First-principles data

Calculations on IrAgCu2 (No. 123) (under 2.5 GPa) with HISS yield a computed band gap E_g of 0.00 eV.
With PBEsol+SOC, we obtain for HfSi4C5 (No. 156) (remark: doubtful: it includes the strain energy of another functional's geometry) a formation energy per atom of -0.14 eV/atom.
With r²SCAN, we obtain for ZnGeO3 (C2/m) a mean Ge-site bond distance (CN = 6) of 1.928 Å.
With PBEsol+DMFT, we obtain for VPb2I6 (No. 12) a maximum PM-phase persistent d-shell moment of 3.010 μB and a highest instantaneous on-site magnetic moment of the d electrons of 3.090 μB.
With rev-vdW-DF2, we obtain for La2PdCuGe2 (P-6m2) (at 6 GPa) (remark: without LO-TO splitting) an ω_max(Γ) of 239 1/cm.
With MS0, we obtain for Na2LiMoF6 (No. 225) (remark: doubtful) a hole effective mass (harmonic mean over directions) of 5.365 m₀.
Calculations on CaYAgTe3 (Cmcm) with PET-OMAD-S+D3(BJ) (machine-learned potential) yield a volume per atom of 26.6 Å³ per atom.
Calculations on Ta2VPt (No. 123) with PBEsol+DMFT yield a computed band gap E_g of 0.00 eV.
Calculations on MgZnSe2 (I-42d) with GGA-PBEsol yield a formation energy per atom of -0.93 eV/atom.
Calculations on germanium(IV) selenide (GeSe2) (No. 140) (at the lattice parameters of PbSe2) with r²SCAN (remark: doubtful: differences from other cells or methods may come from unequal k-meshes, smearings or other settings; without LO-TO splitting) yield an ω_max(Γ) of 244 1/cm.
With TASK, we obtain for ScIn2N3 (No. 164) an electron effective mass of 0.19 m₀.
With r²SCAN, we obtain for Mo3Zn (No. 223) a formation energy per atom of 0.03 eV/atom.
With HSE, we obtain for HfNi2B2 (No. 139) a near-Fermi-level density of states (DOS, window half-width ≈ 0.2 eV) of 0.357 states/eV per atom.
Calculations on TiNi2Si (No. 225) with MACE-MPA-0 (machine-learned potential) yield a volume per atom of 12.0 Å³ per atom.
With r²SCAN, we obtain for Sc2PbSnO6 (No. 148) a volume per atom of 14.1 Å³ per atom.
Calculations on ordered Cs0.25Rb0.75Br2 (No. 8) with HSE yield a computed band gap E_g of 2.57 eV.
Experimentally, COS (R3m) has a highest zone-centre phonon of 2004 cm⁻¹ (film, 65 K, infrared transmission at normal incidence). With r2SCAN+D3(BJ), we obtain for carbonyl sulphide (COS) (No. 160) (remark: without LO-TO splitting) an ω_max(Γ) of 2061 1/cm.
With r²SCAN, we obtain for ordered Y3Sn0.5Si0.5C (No. 225) a near-Fermi-level density of states (DOS, window half-width ≈ 0.2 eV) of 0.409 states/eV per atom.
In experiments on ZrTiSe4 (P2/m), the volume is 23.13 Å³/atom (diffraction). Calculations on ZrTiSe4 (P2/m) with HSE06+D3(BJ) yield a volume per atom of 22.0 Å³ per atom.
Calculations on Rb2CaMgAs2 (No. 115) with GGA-PBEsol (remark: doubtful) yield an ε(0) of 12.1.
Experimentally, unstrained BP (F-43m) has a refractive index of 3 (at 632.8 nm, 298 K, Brewster angle). Experimentally, unstrained BP (zinc-blende, F-43m) has an electronic permittivity of 8.2. With GGA-PBEsol, we obtain for zinc-blende boron monophosphide (under uniaxial strain of -1% in the [110] direction) a lowest ω_opt(Γ) (< 0 if imaginary) of 810.8 1/cm, an average high-frequency dielectric constant of 9.337 and a n_avg (long-wavelength limit, mean over directions) of 3.056.
Calculations on SrPtO3 (No. 63) with GGA-PBEsol yield a Debye characteristic temperature from elastic data of 412.0 K.
Calculations on KMg4SbBi2 (No. 123) (under uniaxial strain of +0.8% in the [001] direction) with WC yield a lowest ω_opt(Γ) (< 0 if imaginary) of 42.92 1/cm.
With r²SCAN, we obtain for BaGa2Se2Te2 (No. 66) a unit-cell edge length a of 6.581 Å, a cell parameter along the b axis of 11.92 Å, a c of 11.80 Å, a calculated density of 4.951 g/cm^3, an average nearest-neighbor distance of 2.639 Å and a mean Se–neighbor distance (2 nearest neighbors) of 2.437 Å.
Calculations on NiZrO3 (No. 148) with r²SCAN yield a highest Γ-point phonon frequency of the simulation cell of 660.5 1/cm and a largest on-site spin moment of 1.687 μB.
Calculations on MgAgCu2 (No. 123) with TM yield a volume per atom of 14.2 Å³ per atom.
With r2SCAN+D4, we obtain for Mg2Zn3Se4Te (Imm2) an electron effective mass of 0.16 m₀.
With HSE, we obtain for Hf2ZrN (No. 65) (under uniaxial strain of +2.4% in the [010] direction) a computed band gap E_g of 0.00 eV.
With DFT-LDA, we obtain for In4N3As (No. 25) a near-Fermi-level density of states (DOS, window half-width ≈ 0.2 eV) of 0.103 states/eV per atom.
Calculations on Zr5TaAl3C3 (Cm) with GGA-PBEsol yield a v_L (polycrystal) of 6.447 km/s, a transverse wave speed c_T in a polycrystalline solid of 3.869 km/s and a Debye characteristic temperature from elastic data of 501.7 K.
With MACE-MPA-0 (machine-learned potential), we obtain for Sr2PtZnN (No. 123) a volume per atom of 23.2 Å³ per atom.
With DFT-LDA, we obtain for Mn3CdN (No. 221) (remark: not the ground state) a lowest ω_opt(Γ) (< 0 if imaginary) of 114.0 1/cm.